Calculated properties

CoHf$_2$Ni$_3$Si$_4$ (No. 21)
functional: SevenNet-0 (machine-learned potential)
remark: without LO-TO splitting
highest zone-center phonon frequency: 504 cm⁻¹

SnGe2SiO8 (Imm2)
functional: DFT (LDA)
formation energy: -2.2 eV per atom

ordered MoSe$_{1.5}$Te$_{0.5}$ (No. 31)
functional: DFT (LDA)
remark: doubtful: it includes the strain energy of another functional's geometry
formation energy: -0.6 eV per atom

GaAlN2 (P3m1), P3m1 order with 12% unlike pairs
functional: DFT-PBEsol
density: 4.742 g/cm³
mean distance to the nearest neighbour: 1.912 Å
lattice constant a: 3.148 Å
lattice constant c: 20.36 Å

ordered TiMoS$_{1.5}$Se$_{2.5}$ (No. 156)
functional: DFT (LDA)
remark: doubtful: it includes the strain energy of another functional's geometry
formation energy: -1.0 eV per atom

cubic HfO$_2$ (No. 225)
functional: DFT-PBE
volume: 11 Å³ per atom
observed: volume = 11.15 Å³/atom (diffraction)

C$_3$NbTaTi (No. 156)
functional: DFT (LDA)
lattice constant a: 3.096 Å
lattice constant c: 7.551 Å
density: 9.478 g/cm³
mean distance to the nearest neighbour: 2.176 Å
shortest distance from Ti to its first shell of neighbours: 2.154 Å
longest distance from Ti to its first shell of neighbours: 2.173 Å

AuCoSn$_2$ (No. 164)
functional: MACE-MPA-0 (machine-learned potential)
lowest optical phonon at the zone centre (negative if imaginary): 86.52 cm⁻¹

simple cubic Sn, started as Pm-3m
functional: optB88-vdW
volume: 31 Å³ per atom
observed: Sn (I41/amd): volume = 27.05 Å³/atom (diffraction)

CuGaO2 (P4mm)
functional: rev-vdW-DF2
density of states within about 0.2 eV of the Fermi level: 0.356 states/eV per atom
mean Fermi velocity: 5.223 10⁵ m/s

SnHgS2 (R3m)
functional: DFT (LDA)
mean electron effective mass: 0.22 electron masses

AgGaSTe (No. 69), at 1 GPa
functional: DFT-PBEsol
volume: 21 Å³ per atom

O$_3$PbSn (No. 221), on the lattice of PbTiO3
functional: DFT-PBE
calculated band gap: 2.5 eV
observed: unstrained O3PbSn (Fd-3m): band gap = 2.8 eV (powder, UV-vis diffuse reflectance)

ilmenite O$_3$SnZn
functional: SevenNet-l3i5 (machine-learned potential)
volume: 12 Å³ per atom

Mg$_6$S$_5$Se (No. 156)
functional: DFT-PBEsol
formation energy: -1.4 eV per atom

CrP$_4$Ti (No. 58)
functional: DFT-PBE
volume: 14 Å³ per atom

MoReS$_4$ (No. 164), at 1 GPa
functional: rev-vdW-DF2
density of states within about 0.4 eV of the Fermi level: 0.443 states/eV per atom

Pb3HfNb2O9 (Cmmm)
functional: DFT-PBE
longest distance from Nb to its first shell of neighbours: 2.053 Å

Cd$_3$Ga$_2$Pt$_3$ (No. 25)
functional: SevenNet-l3i5 (machine-learned potential)
volume: 19 Å³ per atom

CaH2O2 (P-3m1)
functional: PBE+D3(BJ)
remark: without LO-TO splitting
highest zone-center phonon frequency: 3720 cm⁻¹
observed: highest zone-centre phonon = 3640 cm⁻¹ (portlandite, powder, FTIR transmittance in KBr pellet)

Sn$_3$Y (No. 225), at 1 GPa
functional: DFT-PBEsol
volume: 26 Å³ per atom

ordered Mg$_{0.4}$Zn$_{0.6}$O (No. 44)
functional: MACE-MPA-0 (machine-learned potential)
remark: without LO-TO splitting
highest zone-center phonon frequency: 550 cm⁻¹

BVO4 (I-4), at 4 GPa
functional: GW (G0W0 from PBEsol)
calculated smallest direct gap: 5.362 eV

AlGa$_2$In$_3$N$_6$ (No. 157), +3% uniaxial strain along [0001]
functional: DFT-PBEsol
lattice constant a: 5.740 Å
lattice constant c: 5.646 Å
density: 6.132 g/cm³
mean distance to the nearest neighbour: 1.984 Å
shortest distance from Ga to its first shell of neighbours: 1.949 Å
longest distance from Ga to its first shell of neighbours: 2.033 Å